Computed values

At the RPBE level, Cd3Mg3S5Se (Pmm2, No. 25) shows an electron effective mass of 0.25 mₑ. At the PET-OMat-S (machine-learned potential) level, ordered Mg0.875Zn0.125Se0.75Te0.25 (Amm2, No. 38) (remark: without LO-TO splitting) shows a highest optical phonon frequency at Γ of 306 cm-1. At the GGA-PBEsol level, Pb2ZrNbO6 (P4/mmm, No. 123) (uniaxial strain ε = -2.4% along [100]) shows a unit-cell edge length c of 4.100 Å, a density of 8.454 g/cm3, an average nearest-neighbor distance of 2.175 Å, a shortest Pb–neighbor distance in the first coordination shell of 2.823 Å, a largest Pb–ligand distance in the first coordination shell of 2.946 Å and an average lateral strain of 0.998 %. According to PBE0, ScPb2NbO6 (Amm2, No. 38) (+2% (001) biaxial strain, out-of-plane dimension fixed) has a calculated bandgap of 4.58 eV. Measurements on unstrained ScPb2NbO6 (alloy, Pm-3m) find a band gap of 3.2 eV (optical absorption edge). At the r²SCAN level, Zn2AsBr (R-3m) shows a density of states N(E) averaged over approximately EF ± 0.2 eV of 0.165 states/eV per atom and a Fermi velocity averaged over the Fermi surface of 7.002 10⁵ m/s. At the BLYP level, ordered W0.25Mo0.75N (P2/m, No. 10) (uniaxial strain ε = +3% along [010]) shows a calculated bandgap of 0.00 eV. At the r²SCAN level, Ba2CaTi3O9 (Cmmm, No. 65) (sheared by +1.2% between the [001] and [100] axes) (remark: doubtful) shows a hole effective mass (harmonic mean over directions) of 1.189 mₑ. According to PET-OMat-S (machine-learned potential), In3AuSn (Cm, No. 8) (remark: doubtful; without LO-TO splitting) has a highest optical phonon frequency at Γ of 127 cm-1. According to GGA-PBE, zinc silicon nitride (R3m, No. 160) (remark: without LO-TO splitting) has a highest optical phonon frequency at Γ of 985 cm-1. At the r²SCAN+rVV10 level, Co10Rh5Ni (Pm, No. 6) shows a magnetic moment of 1.49 μ_B/atom. According to PBE+D3(BJ), Na2Ga2SSe3 (P3m1) (on the lattice of In2Ga2SSe3) has a density of states N(E) averaged over approximately EF ± 0.2 eV of 1.066 states/eV per atom. According to GGA-PBEsol, ordered LiTa0.5Nb0.5O3 (Amm2, No. 38) (at 10 GPa) has a unit cell dimension a of 5.624 Å, a cell parameter along the b axis of 6.324 Å, a unit-cell edge length c of 6.974 Å, a density of 5.138 g/cm3, an average nearest-neighbor distance of 1.837 Å and a shortest Nb–neighbor distance in the first coordination shell of 1.754 Å.